DFT results

Ti4Cu5Ni (P4/mmm, #123)
functional: DFT (PBEsol)
spin polarisation of the electronic states near the Fermi level: 9.76 %

TiO2 (Pnma, #62), sheared by +1.5% between the [100] and [001] axes
functional: HSE06 hybrid DFT
calculated minimum direct band gap: 4.955 eV
experimental value: unstrained TiO2 (anatase, I41/amd): smallest direct gap 3.5 eV

GeSi3C3Sn (Cm, #8), (100) in-plane biaxial strain of +0.5%
functional: PET-OMat-S (machine-learned potential)
mean atomic volume: 14 Å³/atom

BaLaTi2O6 (Fm-3m, #225)
functional: DFT-LDA
mean atomic volume: 12 Å³/atom

Fe3In2 (R-3m, #166), (0001) in-plane biaxial strain of -0.5%
functional: vdW-DF-C09
DOS near EF (about ±0.2 eV): 0.861 states/eV per atom
spin polarisation of the electronic states near the Fermi level: -47.22 %
maximum spin magnetic moment on a single atom: 1.997 μB

Ti5AlI2 (I4/mmm), -3% uniaxial strain along [001], other dimensions held
functional: PBE+D3(BJ)
E_strain: 4.299 meV/atom
uniaxial stress (tension positive): -1.986 GPa

ZnGaAlO4 (Imma), +3% biaxial strain in the (100) plane
functional: PET-OMat-S+D3(BJ) (machine-learned potential)
E_strain: 20.68 meV/atom
avg. in-plane stress (+ = tension): 10.50 GPa

YAlN2 (R-3m, #166)
functional: rev-vdW-DF2
elastic Debye temperature θD: 606.3 K

LuCr4Ge2 (P42/mnm, #136)
functional: DFT (PBE)
maximum spin magnetic moment on a single atom: 0.000 μB

antifluorite Be2C, (110) in-plane biaxial strain of +0.8%
functional: DFT (PBEsol)
ε(0): 15

wurtzite AlN (P63mc, #186), (0001) in-plane biaxial strain of +1.2%
functional: PBE+D4
calculated minimum direct band gap: 4.007 eV
experimental value: unstrained AlN (adamantine, P63mc): band gap 6.2 eV (300 K)

CrCoF2Cl2 (Cmmm, #65)
functional: DFT (PBE)
crystal density: 3.878 g/cc
⟨dNN⟩: 2.133 Å
unit cell dimension a: 6.640 Å
length of lattice vector b: 8.031 Å
unit-cell edge length c: 3.530 Å
mean distance between the chromium site and the 2 closest atoms: 1.964 Å

SnSi4Ge5 (I-4, #82), +1.6% [001] uniaxial strain
functional: DFT-LDA
electron band mass: 0.26 m_e

KCu2NbSe4 (Ama2, #40), (001) in-plane biaxial strain of -0.8%
functional: r2SCAN meta-GGA
remark: doubtful
mh* (harmonic average over directions): 0.928 m_e

ZrSiC2 (Pm, #6)
functional: RPBE
remark: doubtful: it includes the strain energy of another functional's geometry
E_f: -0.2 eV atom⁻¹

Ag2CuSn (Pm, #6)
functional: DFT (PBE)
E_f: 0.0 eV atom⁻¹

Li2HfO3 (C2/m, #12), (001) in-plane biaxial strain of +3%
functional: PET-OMAD-S (machine-learned potential)
E_strain: 17.71 meV/atom
avg. in-plane stress (+ = tension): 8.425 GPa

Hf3Zr3TiN7 (I4mm, #107)
functional: PET-MAD-S 1.6 (machine-learned potential)
polycrystalline shear modulus in the Voigt-Reuss-Hill approximation: 132.4 GPa
modulus of elasticity (Hill average): 331.7 GPa
C11: 392.9 GPa
C12: 200.8 GPa
C13: 81.89 GPa
C33: 491.8 GPa

Ca3ZnMnO6 (R-3c)
functional: PBE+U
unit cell dimension a: 9.213 Å
unit-cell edge length c: 10.73 Å
experimental value: a = 9.133, c = 10.623 Å (25 K, neutron powder diffraction)

Ta10Ge3Si3 (Fmm2, #42), -1% [100] uniaxial strain
functional: DFT (PBE)
mean atomic volume: 16 Å³/atom

Zn4SbB3O10 (Cm, #8), +2% [100] uniaxial strain
functional: DFT (PBE)
E_strain: 1.852 meV/atom
uniaxial stress (tension positive): 2.646 GPa

Li2IrFeO4 (R-3m), at 1.5 GPa
functional: DFT (PBE)
remark: doubtful: the run may have ended in a false, metastable or unconverged electronic or spin state
mean atomic volume: 9 Å³/atom

Fe3Zn (Fm-3m, #225), pressurized to 5 GPa
functional: DFT (PBEsol)
net magnetization: 1.7 μ_B/atom

cubic double perovskite Sr2CrReO6
functional: PW91
remark: doubtful
net magnetization: 0.1 μ_B/atom
experimental value: Sr2CrReO6 (Fm-3m): saturation moment per atom 0.129 μB (film, magnetometry)

antiperovskite Cu3PdN
functional: SevenNet-0 (machine-learned potential)
mean atomic volume: 12 Å³/atom

ZrTiPb2 (Pmma, #51), +3% [100] uniaxial strain
functional: PET-OMat-S (machine-learned potential)
mean atomic volume: 23 Å³/atom

BaHg2Si2S7 (Pc), on the lattice of BaHg2Si2Se7
functional: HSE06@PBE
calculated band gap: 2.8 eV

In2Ga2SSe3 (P3m1)
functional: MACE-MPA-0+D3(BJ) (machine-learned potential)
E_f: -0.5 eV atom⁻¹

NaCuCdTe2 (P-4m2)
functional: PBE+D3(BJ)+SOC
remark: doubtful: the gap is so narrow that the bands may be inverted
mh* (harmonic average over directions): 0.083 m_e

SnZrWSe6 (P3m1, #156)
functional: DFT (PBE)
DOS near EF (about ±0.2 eV): 0.239 states/eV per atom

Mn2Fe3Pt3 (Pmm2, #25)
functional: DFT (PBEsol)
remark: doubtful
mean atomic volume: 13 Å³/atom

W3Se5Te, sheet
functional: DFT (PBEsol)
remark: doubtful
electron band mass: 0.58 m_e